Simulation summary

Calculations on HoPt3 [Pm-3m, No. 221] with AM05 yield an energy of formation of -1.03 eV per atom.
Calculations on tetragonal PbTiO3 [P4mm] with r2SCAN yield a lattice constant a of 3.845 Å and a lattice constant c of 4.534 Å. Measurements on PbTiO3 (P4mm) find a = 3.905, c = 4.152 Å (tetragonal, 298 K).
Calculations on B19 TiPt with r2SCAN0 yield a lattice constant a of 4.573 Å, a lattice constant b of 2.750 Å and a lattice constant c of 4.846 Å. As measured, it has a = 4.59 Å (powder, X-ray diffraction, on the paper's own axes).
With PBE+D3, we obtain for filled skutterudite CeOs4P12 a lattice constant a of 8.040 Å. As measured, CeOs4P12 (Im-3) has a = 8.063 Å (X-ray diffraction).
With B3LYP, we obtain for rock-salt TmTe [Fm-3m] (4f electrons in the valence) a lattice constant a of 6.515 Å. Experiment gives TmTe (Fm-3m) a = 6.353 Å.
With B3LYP, we obtain for C12A7 (Ca12Al14O33) [I-4, No. 82] (using the r²SCAN-relaxed structure) a computed least direct gap of 3.52 eV. Experimentally, Ca12Al14O33 (I-43d) has a band gap of 6.5 eV (undoped insulator, to cage conduction band).
Calculations on lead hafnate (PbHfO3) [Pbam, No. 55] with HSE06+D3 yield an energy of formation of -2.62 eV per atom.
Calculations on defect chalcopyrite cadmium indium telluride [I-4, No. 82] with HSE06 yield an energy of formation of -0.51 eV per atom.